1. AlGaInP3 (space group Cm, No. 8): DFT (PBE) density 3.731 g/cm³, mean distance to the nearest neighbour 2.412 Å, lattice constant a 14.85 Å, lattice constant b 3.982 Å, lattice constant c 9.518 Å, β of the conventional cell 105.6 °
2. AlWCo6 (space group P4/mmm): DFT (PBEsol) net magnetic moment 0.10 μB/atom
3. wurtzite GaP: GFN1-xTB (tight binding) volume 22.5 Å³/atom; vs observed: GaP (F-43m): volume = 20.24 Å³/atom (diffraction)
4. SiGe (space group Cm, No. 8): DFT (PBEsol) shortest distance from Ge to its first shell of neighbours 2.374 Å, longest distance from Ge to its first shell of neighbours 2.468 Å
5. Sb2TaVO8 (space group P-1, No. 2): DFT (r2SCAN) largest spin moment on one atom 0.000 μB
6. W2SiC (space group P4/mmm), on the lattice of Ta2SiC: PET-OMAD-S (machine-learned potential) bulk modulus 192 GPa
7. GaInTe2 (space group P-3m1, No. 164): PET-OMAD-S+D3(BJ) (machine-learned potential) (remark: without LO-TO splitting) highest zone-center phonon frequency 250 cm-1
8. L12 PtNi3 (space group Pm-3m, No. 221): DFT (PBEsol) elastic constant C12 194.5 GPa, elastic constant C44 141.7 GPa, largest spin moment on one atom 0.680 μB, Poisson's ratio (Hill average) 0.311, longitudinal speed of sound in a polycrystal 5.307 km/s, transverse speed of sound in a polycrystal 2.779 km/s